When rhombohedral Mn₂SiO₄ [R3̄] is calculated with r2SCAN meta-GGA, the mean atomic volume is 13.4 Å³/atom. Measurements on Mn2SiO4 (Pnma) find a volume of 11.62 Å³/atom (diffraction).
We ran r2SCAN meta-GGA on La3Th3PaO13 [R-3] and found that its incompressibility is 160 GPa.
When monoclinic InMnCuO₄ [P2/m] is calculated with r2SCAN+U, the mean atomic volume is 11.6 Å³/atom.
We ran r2SCAN+rVV10 on orthorhombic AlScP₂ [Pmm2] and found that its formation energy is -1.17 eV per atom.
We ran r2SCAN meta-GGA on corundum-type Ta₂Mg₄O₉ and found that its incompressibility is 163 GPa.
When Th2Mn3Al [R-3m] is calculated with r2SCAN meta-GGA, the incompressibility is 64 GPa.
When orthorhombic IrSbP [P2₁2₁2] is calculated with HSE06 hybrid DFT, the calculated smallest valence-to-conduction band separation at the same k-point is 1.27 eV and the calculated SOC-corrected band gap is 0.70 eV.
We ran r2SCAN+rVV10 on Co2MnO5(OH) [Cm] and found that its maximum atomic magnetic moment μ_max is 2.37 μB, its saturation magnetic polarisation Js is 0.00 T and its energy by which FM order is favored over the best competing order is -8 meV per magnetic atom.
We ran r2SCAN meta-GGA on Ga2MoO6 [P2/c] and found that its crystallographic density Dx is 5.40 g/cm3, its energy above the convex hull of competing phases is 46 meV/atom and its crystal binding energy relative to isolated atoms is 5.19 eV per atom.
We ran r2SCAN meta-GGA on orthorhombic Ga₂Mn₃Ge [Amm2] and found that its modulus of rigidity is 58 GPa and its Young's modulus (Y) is 140 GPa.
When rhombohedral NaSbTe₂ [R3̄m] is calculated with an optimally tuned hybrid (PBE-based, with a spin-orbit correction), the calculated Eg^dir − Eg (optimally tuned hybrid) is 0.18 eV.
When monoclinic Al₃MnGe [P2₁] is calculated with r2SCAN meta-GGA, the crystallographic density Dx is 4.61 g/cm3, the energy above the convex hull of competing phases is 93 meV/atom, the crystal binding energy relative to isolated atoms is 3.66 eV per atom and the N(EF) is 0.24 per eV per atom.
We ran r2SCAN+rVV10 on triclinic NiSi₂Se₅F [P1̄] and found that its crystallographic density Dx is 3.93 g/cm3, its energy above the convex hull of competing phases is 136 meV/atom, its crystal binding energy relative to isolated atoms is 3.95 eV per atom and its N(EF) is 0.14 per eV per atom.
When VPt2Sb3 [Imm2] is calculated with r2SCAN+rVV10, the crystallographic density Dx is 10.58 g/cm3, the crystal binding energy relative to isolated atoms is 4.71 eV per atom and the N(EF) is 0.37 per eV per atom.
When Ru2P2S [P21] is calculated with r2SCAN+rVV10, the formation energy is -0.67 eV per atom.
We ran r2SCAN+rVV10 on tetragonal Zr₂Sc₅S₈ [I4/mmm] and found that its incompressibility is 106 GPa.
When KAuO2 [Pmna] is calculated with HSE06 hybrid DFT, the calculated VBM–CBM gap is 2.45 eV.
When hexagonal Co₁₃Y₃B₂ [P6/mmm] (double counting: fixed, bands: pbesol, kelvin: 600) is calculated with PBEsol+DMFT at 600 K with a fixed double counting, paramagnetic, the DMFT bandgap Eg in the PM phase is 0.0 eV, the DMFT mass enhancement 1/Z is 2.16, the Sommerfeld coefficient γ per formula unit from DMFT is 208.1 mJ/(mol K²), the largest screened local moment along one axis from paramagnetic DMFT is 0.90 μB and the largest equal-time local moment along one axis in DMFT is 1.62 μB.
We ran r2SCAN+U on Co9Au6O20 [R-3m] and found that its mean atomic volume is 12.1 Å³/atom.
We ran r2SCAN meta-GGA on orthorhombic GaCuFe [Cmcm] and found that its mean atomic volume is 12.7 Å³/atom.
We ran HSE06 hybrid DFT on orthorhombic PbO [Ibam] and found that its calculated smallest valence-to-conduction band separation at the same k-point is 3.33 eV. Experimentally, PbO (P4/nmm) has a smallest direct gap of 2.84 eV (300 K, optical absorption).
We ran r2SCAN meta-GGA on MgAlON [Pca21] and found that its mean atomic volume is 11.1 Å³/atom.
We ran r2SCAN meta-GGA on trigonal In₃C [P3̄m1] and found that its formation energy is 0.38 eV per atom.
We ran r2SCAN meta-GGA on rhombohedral In₃La₂N₅ [R3̄m] and found that its net magnetic moment μ is 0.00 μB per atom.
We ran r2SCAN+U on trigonal HfMnLaO₅ [P31m] and found that its formation energy is -3.31 eV per atom.
We ran HSE06 hybrid DFT on rhombohedral CrMgP [R3̄m] and found that its calculated VBM–CBM gap is 0.52 eV.
When orthorhombic Mn₂SiN₃ [Cmc2₁] is calculated with r2SCAN meta-GGA, the mean atomic volume is 10.7 Å³/atom.
We ran HSE06 hybrid DFT on Se4Br2 [C2] and found that its calculated smallest valence-to-conduction band separation at the same k-point is 1.60 eV.
We ran r2SCAN meta-GGA on eta-Ni₂Nb₄C and found that its formation energy is -0.40 eV per atom.
We ran HSE06 hybrid DFT on Mg6Sn5P12 [I-43m] and found that its calculated smallest valence-to-conduction band separation at the same k-point is 1.13 eV and its calculated SOC-corrected band gap is 0.99 eV.
We ran r2SCAN meta-GGA on Ga2TiO5 [Cmcm] and found that its crystallographic density Dx is 5.00 g/cm3 and its crystal binding energy relative to isolated atoms is 5.58 eV per atom.
We ran r2SCAN meta-GGA on orthorhombic Ir₁₁Ru [Cmmm] and found that its formation energy is -0.02 eV per atom.